Computed values

Q: What does PBEsol give for Ca7Bi3O2 in I4/mmm (+1.6% biaxial strain in the (001) plane)?
A: The average volume per atom is 24.7 A^3/atom.

Q: What does r2SCAN+D3(BJ) give for Sb$_{3}$AsTe$_{3}$ in R$\bar{3}$m, no. 166?
A: The average volume per atom is 30.4 A^3/atom.

Q: What does r2SCAN+D3(BJ) give for C12H8O4S4 in C2221 (+2.4% biaxial strain in the (001) plane)?
A: The average volume per atom is 11.1 A^3/atom.
In the lab, unstrained C12H8O4S4 (C2221) shows a volume of 11.22 Å³/atom (293 K, diffraction).

Task: estimate the r2SCAN result for Zn$_{2}$CdSeTe$_{2}$ in P3m1, no. 156.
Answer: average volume per atom 28.5 A^3/atom

Q: What does r2SCAN give for GaCd$_{2}$LiSe$_{4}$ in I$\bar{4}$2m, no. 121?
A: The average volume per atom is 26.2 A^3/atom.

Task: estimate the HSE03 result for In$_{4}$AgLiSr$_{2}$Si$_{2}$ in Amm2, no. 38.
Answer: average volume per atom 24.3 A^3/atom

Task: estimate the r2SCAN+SOC result for kotulskite (palladium monotelluride) in P6$_{3}$/mmc, no. 194.
Answer: average volume per atom 21.8 A^3/atom
In experiments on PdTe (P63/mmc), the volume is 21.17 Å³/atom (diffraction).

Task: estimate the PET-OMAD-S (machine-learned potential) result for AuPd$_{3}$Lu in P1, no. 1.
Answer: average volume per atom 16.6 A^3/atom

Task: estimate the PBEsol result for Pt2Ge2TeSe in P21.
Answer: average volume per atom 19.4 A^3/atom

Q: What does HSE06 give for Ga$_{3}$PAs$_{2}$ in I$\bar{4}$m2, no. 119?
A: The average volume per atom is 22.0 A^3/atom.

Task: estimate the r2SCAN result for CaLi$_{2}$Ge in Fm$\bar{3}$m, no. 225.
Answer: average volume per atom 17.9 A^3/atom

Q: What does PET-OMat-S (machine-learned potential) give for As2InSe4Cl in C2/m?
A: The average volume per atom is 26.1 A^3/atom.

Q: What does r2SCAN give for C$_{4}$H$_{7}$I$_{2}$NTe$_{2}$ in Cc, no. 9 (+2.4% axial strain in the [001] direction)?
A: The average volume per atom is 17.9 A^3/atom.

Q: What does PBEsol give for BiAg$_{3}$Se$_{4}$ in Pc, no. 7?
A: The average volume per atom is 27.1 A^3/atom.

Task: estimate the HSE06 result for Bi$_{3}$Sr$_{4}$Li$_{4}$Sb in I4mm, no. 107 (-0.75% axial strain in the [100] direction).
Answer: average volume per atom 28.8 A^3/atom

Q: What does SevenNet-0 (machine-learned potential) give for AuLi$_{3}$F$_{6}$ in R3, no. 146?
A: The average volume per atom is 11.4 A^3/atom.

Q: What does r2SCAN give for Ga2Al2N3P in Cm (+1% uniaxial strain along [001])?
A: The average volume per atom is 13.1 A^3/atom.

Q: What does r2SCAN+D3(BJ) give for ZrMoTiS$_{3}$Se$_{3}$ in R3, no. 146?
A: The average volume per atom is 21.4 A^3/atom.

Q: What does TM give for Cd$_{4}$OTe$_{3}$ in P3m1, no. 156?
A: The average volume per atom is 29.4 A^3/atom.

Task: estimate the AM05 result for rock-salt zinc telluride in Fm$\bar{3}$m, no. 225.
Answer: average volume per atom 22.7 A^3/atom
Experimentally, ZnTe (F-43m) has a volume of 28.22 Å³/atom (diffraction).

Q: What does r2SCAN give for Co$_{3}$TaB$_{2}$ in P6/mmm, no. 191?
A: The average volume per atom is 9.7 A^3/atom.

Q: What does r2SCAN give for Ca2LaInSi in I4mm (-1.5% biaxial strain in the (001) plane)?
A: The average volume per atom is 29.0 A^3/atom.

Task: estimate the PBEsol result for Al$_{2}$GaLa$_{2}$Sb in P$\bar{6}$m2, no. 187.
Answer: average volume per atom 24.6 A^3/atom

Task: estimate the PET-MAD-S 1.6 (machine-learned potential) result for La$_{3}$Ca$_{3}$As$_{2}$PS$_{3}$ in Cm, no. 8.
Answer: average volume per atom 26.5 A^3/atom